{"formula": "La3 N6 Nb2", "sg": "#139", "xc": "r2SCAN meta-GGA", "volume [Å³/atom]": 15.2, "measured": "volume 15.17 Å³/atom (155 K, diffraction)"}
{"formula": "Ga2V3O8", "sg": "C2/c", "xc": "r2SCAN+U", "volume [Å³/atom]": 10.8}
{"formula": "Bi1 Ge5 Te4", "sg": "#139", "xc": "r2SCAN+rVV10", "volume [Å³/atom]": 26.1}
{"formula": "Ca2 O3 Zn1", "sg": "#36", "xc": "r2SCAN meta-GGA", "volume [Å³/atom]": 14.7}